First-principles data

| formula | symmetry | case | method | remark | volume [Å³/atom] | experiment |
|---|---|---|---|---|---|---|
| Pb5Sn3 | R3m | - | hybrid DFT (HSE06) | - | 39 | - |
| CoSi$_2$ | P4/mmm | - | hybrid DFT (HSE06) | - | 12 | CoSi2 (Fm-3m): volume 12.87 Å³/atom (diffraction) |
| BaS$_2$ | Immm | - | hybrid DFT (HSE06) | - | 30 | BaS2 (C2/c): volume 29.04 Å³/atom (diffraction) |
| ZrMo$_2$S$_8$ | C2/m | - | HSE06+D3(BJ) | - | 21 | - |
| CdMg$_2$S$_2$Se | R3m | at 2 GPa | rev-vdW-DF2 | doubtful: the cell isn't fully relaxed | 25 | - |
| Pt2Co4AlGa5 | I4/mmm | - | DFT (PBEsol) | - | 12 | - |
| PtNiSi$_4$ | R-3m | - | DFT (PBEsol) | - | 15 | - |
| Ti4Ni4In2SbAs | I-4 | - | hybrid DFT (HSE06) | - | 16 | - |
| ZrAgCu | I4mm | - | AM05 | - | 17 | - |
| Zr2S3Te | P3m1 | - | rVV10 | - | 25 | - |
| In3Al2N3P2 | Cm | - | DFT (r2SCAN) | - | 17 | - |
| ordered Cu$_3$In$_{0.5}$Ga$_{0.5}$ | P-6m2 | - | DFT (r2SCAN) | - | 13 | - |
| BaCdPt$_2$Al | I-4m2 | - | hybrid DFT (HSE06) | - | 23 | - |
| WRuN | P2/m | - | DFT (PBEsol) | - | 11 | - |
| In$_2$SnS | I-42d | +0.75% biaxial strain in the (001) plane | DFT (LDA) | - | 30 | - |
| Ag$_2$ScPd$_2$ | C2/m | - | r²SCAN-L | - | 17 | - |